DFT results

GaBi2AlO6 [R3] | GGA-PBEsol | lattice parameter a: 5.438 Å | length of lattice vector c: 13.44 Å | calculated density: 8.836 g/cm3 | mean nearest-neighbour distance: 1.996 Å | mean Bi–neighbor distance (6 nearest neighbors): 2.399 Å | mean Ga–neighbor distance (6 nearest neighbors): 1.997 Å
ordered Ba0.5Sr0.5Hf0.5Zr0.5O3 [I-4], Nb replacing Zr (Nb_Zr), substitution level 1/4 | GGA-PBE | lattice parameter a: 5.857 Å | length of lattice vector c: 8.386 Å | average distance from the impurity site to the 6 nearest atoms: 2.056 Å | lattice volume change on a per-atom basis: -0.732 %
Y2TaNbO8 [C2] | GGA-PBEsol | lattice parameter a: 6.963 Å | unit-cell parameter b: 10.90 Å | length of lattice vector c: 5.046 Å
lead iodide [P63mc] | PBE+D3(BJ) | lattice parameter a: 4.556 Å | length of lattice vector c: 27.96 Å | calculated density: 6.090 g/cm3 | mean nearest-neighbour distance: 3.240 Å | average interlayer spacing: 6.991 Å [lab value: c = 13.958 Å (4-layer polytype); PbI2 (P-3m1): density = 6.12 g/cm³ (specific gravity)]
ReO3-type aluminum fluoride, Mg replacing Al (Mg_Al), substitution level 1/8 | GGA-PBE | lattice parameter a: 3.685 Å | average distance from the impurity site to the 6 nearest atoms: 1.941 Å | lattice volume change on a per-atom basis: 2.989 %
ordered CaHf0.5Zr0.5S3 [R3], Se replacing S (Se_S) (site 2 of 2), substitution level 1/18 | GGA-PBE | lattice parameter a: 6.812 Å | length of lattice vector c: 17.96 Å | average distance from the impurity site to the 4 nearest atoms: 2.837 Å | lattice volume change on a per-atom basis: 0.831 %
ordered Sb2Se1.5Te1.5 [C2/m] | GGA-PBEsol | lattice parameter a: 20.03 Å | unit-cell parameter b: 4.139 Å | length of lattice vector c: 7.120 Å | calculated density: 6.258 g/cm3 | mean nearest-neighbour distance: 2.871 Å | conventional unit-cell parameter β: 95.67 °
ordered Sn0.2Si0.3Ge0.5 [I-4m2], Al replacing Si (Al_Si) (site 2 of 2), substitution level 1/9 | GGA-PBEsol | lattice parameter a: 4.071 Å | length of lattice vector c: 29.19 Å | average distance from the impurity site to the 4 nearest atoms: 2.485 Å | lattice volume change on a per-atom basis: 0.684 %
YScN2, (110) film, about 10 Å thick ({100} on the underlying cubic axes) | GGA-PBE | lattice parameter a: 4.722 Å | unit-cell parameter b: 4.736 Å | mean nearest-neighbour distance: 2.248 Å | separation of the outermost nuclei along the surface normal: 7.204 Å
B2AlAsSb2 [P3m1] | GGA-PBEsol | lattice parameter a: 3.783 Å | length of lattice vector c: 9.458 Å | calculated density: 5.201 g/cm3 | mean nearest-neighbour distance: 2.232 Å | smallest interatomic separation: 2.088 Å
ScInGa2O6 [P-3m1] | GGA-PBEsol | lattice parameter a: 3.308 Å | length of lattice vector c: 11.87 Å | calculated density: 5.835 g/cm3 | mean nearest-neighbour distance: 1.979 Å | smallest interatomic separation: 1.910 Å
sodium yttrium sulfide [R-3m] | r²SCAN | lattice parameter a: 3.975 Å | length of lattice vector c: 19.86 Å | calculated density: 3.225 g/cm3 | mean nearest-neighbour distance: 2.790 Å | mean S–neighbor distance (6 nearest neighbors): 2.832 Å [lab value: a = 3.96 Å (X-ray diffraction)]
alpha-Ga4GeO8, Pb replacing Ga (Pb_Ga) (6-fold site), dopant: Pb, 25% | r²SCAN | lattice parameter a: 12.80 Å | unit-cell parameter b: 3.082 Å | length of lattice vector c: 9.661 Å | average distance from the impurity site to the 6 nearest atoms: 2.306 Å | lattice volume change on a per-atom basis: 11.76 %
HfSnS3Se [Cm] | PBE+D3(BJ) | lattice parameter a: 13.21 Å | unit-cell parameter b: 3.667 Å | length of lattice vector c: 6.447 Å | calculated density: 5.664 g/cm3 | mean nearest-neighbour distance: 2.574 Å | conventional unit-cell parameter β: 117.5 °
eta-AuSn4 [Ccce] | GGA-PBE | lattice parameter a: 6.670 Å | unit-cell parameter b: 11.96 Å | length of lattice vector c: 6.554 Å | calculated density: 8.534 g/cm3 | mean nearest-neighbour distance: 2.906 Å | smallest interatomic separation: 2.906 Å [lab value: a = 6.516 Å (298 K, Bond X-ray diffractometry, on the paper's own axes); AuSn4 (η, PtSn4 type, Aea2): density = 9.2 g/cm³]
ordered KTa0.5Nb0.5O3 [P4/mmm], Mo replacing Ta (Mo_Ta), substitution level 1/4 | GGA-PBEsol | lattice parameter a: 3.975 Å | length of lattice vector c: 7.958 Å | average distance from the impurity site to the 6 nearest atoms: 1.947 Å | lattice volume change on a per-atom basis: -0.733 %
zinc silicon nitride [R3m], Cu replacing Zn (Cu_Zn), substitution level 1/7 | PBE+D3(BJ) | lattice parameter a: 3.044 Å | length of lattice vector c: 15.61 Å | average distance from the impurity site to the 4 nearest atoms: 1.978 Å | lattice volume change on a per-atom basis: -0.678 %
SnGe7 [Pmm2], Sb substituting for Sn, 1 in 4 | GGA-PBE | lattice parameter a: 4.163 Å | unit-cell parameter b: 8.351 Å | length of lattice vector c: 5.899 Å | average distance from the impurity site to the 4 nearest atoms: 2.695 Å | lattice volume change on a per-atom basis: 0.985 %
wurtzite zinc oxide [P63mc] | GGA-PBEsol | lattice parameter a: 3.230 Å | length of lattice vector c: 5.215 Å [lab value: a = 3.25, c = 5.206 Å]
Ag [C2/m] | r²SCAN | lattice parameter a: 5.039 Å | unit-cell parameter b: 2.909 Å | length of lattice vector c: 7.296 Å
Cd2YBiO4Br2 [Pm], S replacing Br (S_Br) (2-fold site), dopant: S, 25% | GGA-PBEsol | lattice parameter a: 6.426 Å | unit-cell parameter b: 4.156 Å | length of lattice vector c: 7.662 Å | average distance from the dopant site to its nearest neighbor: 2.504 Å | lattice volume change on a per-atom basis: -2.726 %
Hf5Si3N [P63/mcm], Zr substituting for Hf (8-fold site), 1 in 20 | GGA-PBE | lattice parameter a: 7.827 Å | length of lattice vector c: 5.553 Å | average distance from the impurity site to the 8 nearest atoms: 2.767 Å | lattice volume change on a per-atom basis: 0.194 %
ordered Si0.5Ge0.5 [P-6m2] | GGA-PBE | lattice parameter a: 3.953 Å | length of lattice vector c: 13.05 Å
TaSn2S3Se3, ultrathin sheet | GGA-PBE | lattice parameter a: 3.651 Å | unit-cell parameter b: 20.08 Å | separation of the outermost nuclei along the surface normal: 3.356 Å
monoclinic cesium hydrogen sulfate, N replacing O (N_O) (site 3 of 4), substitution level 1/16 | GGA-PBEsol | lattice parameter a: 8.210 Å | unit-cell parameter b: 5.786 Å | length of lattice vector c: 11.10 Å | average distance from the impurity site to the 2 nearest atoms: 1.342 Å | lattice volume change on a per-atom basis: 1.529 %
Ge3Si7 [Imm2], As substituting for Ge (site 1 of 3), 16.7% As | GGA-PBEsol | lattice parameter a: 3.891 Å | unit-cell parameter b: 3.889 Å | length of lattice vector c: 27.33 Å | average distance from the impurity site to the 4 nearest atoms: 2.447 Å | lattice volume change on a per-atom basis: -0.418 %
Pb6S5Se [P-3m1] | GGA-PBE | lattice parameter a: 4.269 Å | length of lattice vector c: 20.92 Å | calculated density: 7.453 g/cm3 | mean nearest-neighbour distance: 3.012 Å | smallest interatomic separation: 3.004 Å
TiNiCu [I4mm] | GGA-PBE | lattice parameter a: 3.136 Å | length of lattice vector c: 7.942 Å | calculated density: 7.231 g/cm3 | mean nearest-neighbour distance: 2.554 Å | smallest interatomic separation: 2.542 Å
WSiC2 [P3m1], In substituting for W (site 1 of 2), 1 in 8 | GGA-PBEsol | lattice parameter a: 3.108 Å | length of lattice vector c: 11.13 Å | average distance from the impurity site to the 4 nearest atoms: 2.224 Å | lattice volume change on a per-atom basis: 1.887 %
L12 Pd3Au [Pm-3m] | r²SCAN | lattice parameter a: 3.967 Å
ordered Ga0.25Al0.75As [P-3m1], Cd replacing Al (Cd_Al) (site 2 of 2), substitution level 1/12 | GGA-PBEsol | lattice parameter a: 3.748 Å | length of lattice vector c: 12.18 Å | average distance from the impurity site to the 6 nearest atoms: 2.740 Å | lattice volume change on a per-atom basis: 1.342 %
ordered Mg0.25Zn0.75O [Pm], N replacing O (N_O) (site 4 of 4), dopant: N, 25% | GGA-PBE | lattice parameter a: 5.353 Å | unit-cell parameter b: 3.212 Å | length of lattice vector c: 5.731 Å | average distance from the impurity site to the 4 nearest atoms: 1.993 Å | lattice volume change on a per-atom basis: 0.214 %